First-principles data

BiBaO2I (Cmcm, orthorhombic) / r2SCANh / volume: 25 Å³ per atom [observed: volume 24.69 Å³/atom (diffraction)]
Au2LiI3 (C2/m, monoclinic) / r2SCAN+rVV10 / volume: 33 Å³ per atom
Cu3HgS8 (R-3) / r2SCAN+rVV10 / volume: 17 Å³ per atom
Co(OH)2 (P212121) / r²SCAN / volume: 10 Å³ per atom
AuCs2I7 (I4/mmm, tetragonal) / r²SCAN / volume: 49 Å³ per atom
MoTe (P63/m) / r2SCAN+rVV10 / volume: 27 Å³ per atom
AuGd2O3F (P3m1, trigonal) / r²SCAN / volume: 16 Å³ per atom
Mn2Rh3Ge (I4/mmm) / r2SCAN+rVV10 / volume: 14 Å³ per atom
ScNaCs2I6 (Fm-3m, cubic) / r2SCAN+rVV10 / volume: 42 Å³ per atom
GaCoLuO4 (R3m, rhombohedral) / r2SCAN+U / volume: 12 Å³ per atom
AlCo3Lu2 (R-3m, rhombohedral) / r²SCAN / volume: 16 Å³ per atom
NiSO4·4H2O (P1, triclinic) / r2SCAN+rVV10 / volume: 8 Å³ per atom